Simulation summary

cubic tantalum monocarbide, at 5 GPa / LDA (remark: without LO-TO splitting) / highest phonon wavenumber at q = 0 (without LO–TO splitting) 583 cm⁻¹
TaTiCo6 in P-6m2 / PBEsol / elastic modulus C44 114.1 GPa / polycrystalline Poisson's ratio ν (Hill average) 0.292 / v_L (polycrystal) 6.279 km s⁻¹ / polycrystalline transverse sound velocity 3.402 km s⁻¹ / Debye temperature Θ_D from the average sound velocity 503.6 K
NbMoAlC in P-6m2 / r²SCAN / bulk elastic modulus 193 GPa
wurtzite ZnO in P63mc, -0.8% biaxial strain in the (0001) plane / PBEsol / lowest optical phonon frequency at Γ (imaginary shown as negative) 92.24 cm⁻¹ / directionally averaged lattice thermal conductivity κ_L at 300 K 48.17 W m⁻¹ K⁻¹ / κ_L perpendicular to c at 300 K 44.97 W m⁻¹ K⁻¹ / c-axis lattice thermal conductivity at 300 K 54.55 W m⁻¹ K⁻¹ / direction-averaged lattice contribution to the thermal conductivity at 300 K with every element isotopically pure 53.69 W m⁻¹ K⁻¹; vs measured: unstrained ZnO (P63mc): thermal conductivity 54 W/(m K) (300 K, handbook value), thermal conductivity 54 W/(m K) (single crystal, along c, 300 K); unstrained ZnO (wurtzite, P63mc): thermal conductivity 60 W/(m K) (in the basal plane)